Simulation summary

| Crystal | Symmetry | Case | Functional | Remark | Result | measured |
|---|---|---|---|---|---|---|
| Ag₂HgSiS₄ | I4̄2m, #121 | - | DFT-r2SCAN | doubtful: two programs disagree under PBEsol | lattice thermal conductivity κL along c at room temperature 0.401 W/(m·K) | - |
| Ba₂Sb₃AsBi₂ | P1, #1 | - | PET-OMat-S (machine-learned potential) | - | GH 8.54 GPa; Hill Young's modulus EH 22.98 GPa; Γ-point frequency of the computational cell's topmost phonon branch 178.0 1/cm; energy of mixing ΔE_mix (reference states: BaAs₂Bi and BaSb₂Bi, both in space group C2/m) 5.350 meV atom⁻¹; VRH Poisson's ratio 0.346; longitudinal wave velocity of the polycrystalline aggregate 2.380 km/s | - |
| B4 MgSe | - | - | PET-OMat-S+D3(BJ) (machine-learned potential) | - | average lattice thermal conductivity at room temperature 15.46 W/(m·K); in-plane (⊥ c) lattice thermal conductivity at room temperature 15.08 W/(m·K); lattice thermal conductivity κL along c at room temperature 16.24 W/(m·K); average lattice thermal conductivity of the isotopically pure crystal at room temperature 16.51 W/(m·K) | - |
| SrAg₂GeS₂Se₂ | C2, #5 | - | DFT-r2SCAN | - | directional harmonic mean hole mass ⟨1/mh*⟩⁻¹ 0.392 m₀ | - |
| wolframite-type ScTaO₄ | P2/c, #13 | - | PET-OMAD-S (machine-learned potential) | - | B0 176 GPa | - |
| Al₅AsSb₄ | Imm2, #44 | at 2 gigapascals | DFT-PBEsol | - | min. optical phonon freq. at Γ (imag. as negative) 51.23 1/cm; average lattice thermal conductivity at room temperature 23.28 W/(m·K); average lattice thermal conductivity of the isotopically pure crystal at room temperature 23.56 W/(m·K) | - |
| RbLiBr2 | Immm | - | vdW-DF2 | - | B0 17 GPa | - |
| ScI₃ | R3̄, #148 | -3% (0001) biaxial strain | r²SCAN+D3(BJ) | without LO-TO splitting | maximum zone-center phonon frequency (no LO-TO splitting) 269 1/cm | - |
| BaSrZn4 | Immm | - | r²SCAN+rVV10 | - | heat of formation -0.20 eV/atom | - |
| Nb₃Mo₂ | Fmmm, #69 | - | SG4 | - | density of states within about 0.4 eV of the Fermi energy 0.838 states/eV per atom | - |
| HP-Bi₂O₃ | P31c, #159 | -1.6% (0001) biaxial strain | PET-OMat-S (machine-learned potential) | - | mean atomic volume 16.3 Å^3/atom | unstrained Bi2O3 (P-421c): volume 16.91 Å³/atom (diffraction) |
| Sn6S5Se | C2/m | - | DFT-HSE06 | - | min. optical phonon freq. at Γ (imag. as negative) -86.65 1/cm | - |
| In₄Br₃Cl | Cm, #8 | - | DFT-r2SCAN | - | average ε∞ 6.560; static refractive index n(0) averaged over directions 2.561 | - |
| Hf₂Ti₂CN₃ | P3m1, #156 | - | HISS | - | calculated bandgap energy 0.00 eV | - |
| BAl₂N₃ | Cc, #9 | +1% (100) biaxial strain | DFT-PBEsol | - | static dielectric constant κ 9.7 | - |
| NaScSe₂ | I4̄2d, #122 | - | DFT-HSE06 | - | calculated bandgap energy 3.64 eV | - |
| CaGaPO | P3m1 | - | DFT-PBEsol | - | calculated smallest direct gap 2.292 eV | - |
| Be₃Cd₂Zn₂Te₇ | R3m, #160 | - | DFT-PBEsol | - | min. optical phonon freq. at Γ (imag. as negative) 22.24 1/cm | - |
| Ta2NbPt | P4/mmm | - | DFT-PBEsol | - | B0 235 GPa | - |
| MnZnSi | I4/mmm | - | MGGAC | - | density of states within about 0.2 eV of the Fermi energy 0.475 states/eV per atom; spin polarization around the Fermi energy -48.00 %; maximum site-projected spin moment 0.960 Bohr magnetons | - |
| SrRuO₃ | I4/mcm, #140 | uniaxially strained by -2% along [001] | r²SCAN+SOC | - | density of states within about 0.2 eV of the Fermi energy 0.252 states/eV per atom; maximum site-projected spin moment 1.417 Bohr magnetons; maximum absolute site-resolved orbital moment m_orb 0.033 Bohr magnetons | unstrained SrRuO3 (Pnma): ordered moment 1.4 μB (for Ru, neutron powder diffraction) |
| Ti₂N₂O | I4/mmm, #139 | cell parameters taken from Zr₂N₂O | DFT-HSE06 | - | calculated bandgap energy 1.85 eV | - |
| Zn₅S₂Se₂Te | R3m, #160 | - | HISS | - | mean atomic volume 22.5 Å^3/atom | - |
| TiAg₂In₄ | P4/mmm, #123 | - | DFT-PBEsol | - | min. optical phonon freq. at Γ (imag. as negative) 56.38 1/cm; phonon-limited in-plane resistivity ρab at room temperature 19.20 μΩ cm; ρc (phonon-limited, 300 K) 32.78 μΩ cm; electron-phonon coupling constant λ 0.377; electron mean free path at room temperature 8.586 nm | - |
| Ge5Si3 | Cm | +1% biaxial strain in the (010) plane | DFT-HSE06 | - | min. optical phonon freq. at Γ (imag. as negative) 77.90 1/cm | - |
| CaAg₅Si | P4/mmm, #123 | - | SCAN | - | density of states within about 0.2 eV of the Fermi energy 0.311 states/eV per atom | - |
| Nb₈Ni₃Ru | C2/m, #12 | -2% (001) biaxial strain | PET-OMAD-S (machine-learned potential) | - | mean atomic volume 15.2 Å^3/atom | - |
| Sn₃Pb₃Si₂ | P3m1, #156 | +1% (0001) biaxial strain | WC | - | density of states within about 0.2 eV of the Fermi energy 0.216 states/eV per atom | - |
| CuInTe2 | I-42d | -0.5% biaxial strain in the (110) plane | PBEsol+D3 | - | mean atomic volume 28.4 Å^3/atom | unstrained CuInTe2 (I-42d): volume 29.33 Å³/atom (diffraction) |
| Nb2WTiSi4 | Pmm2 | - | MACE-MPA-0 (machine-learned potential) | doubtful: it relaxed to a cell whose proportions differ from the given one's by over 8% | B0 132 GPa | - |
| Al2Hf2O7 | C2/m | - | DFT-r2SCAN | - | calculated smallest direct gap 4.279 eV | - |
| AuCu₄In | F4̄3m, #216 | - | DFT-r2SCAN | - | electron-phonon coupling constant λ 0.418; electron mean free path at room temperature 10.31 nm | - |